Computed values

α-AgGaO₂ (space group R3̄m) by r2SCAN+rVV10 → theoretical widest DOS gap near the Fermi level E_F 1.098 eV, theoretical HOMO-LUMO gap 1.098 eV; vs measured: optical gap = 2.4 eV (powder, optical onset)
Bi₂La₆Zn (101̄0) (space group P6̄2m), film thickness 22.4 Å by DFT-HSE06 → E_vac − E_F 2.7 eV